Calculated properties

In4O4SeS in #187 | DFT (r2SCAN) | V/N: 15.4 Å³ per atom
ordered Cd0.5Zn0.5O in #141 | MACE-MPA-0 (machine-learned potential) | V/N: 12.0 Å³ per atom
LiZn3B in #191, at 6 GPa | MACE-MPA-0 (machine-learned potential) | V/N: 13.1 Å³ per atom
rhombohedral In2O3 | MACE-MPA-0 (machine-learned potential) | V/N: 13.2 Å³ per atom [measured: volume = 12.61 Å³/atom (diffraction)]
rock-salt LaSb in Fm-3m, +0.5% biaxial strain in the (001) plane | PET-OMat-S (machine-learned potential) | V/N: 35.4 Å³ per atom [measured: unstrained LaSb (Fm-3m): volume = 33.93 Å³/atom (diffraction)]
CeCuSn in P63mc | DFT-PBEsol | V/N: 22.0 Å³ per atom [measured: CeCuSn (P63/mmc): volume = 23.84 Å³/atom (diffraction)]
InGa3Se2S2 in P3m1 | DFT (LDA) | V/N: 23.3 Å³ per atom
NaCl-type SrS | WC | V/N: 26.8 Å³ per atom [measured: volume = 27.14 Å³/atom (diffraction)]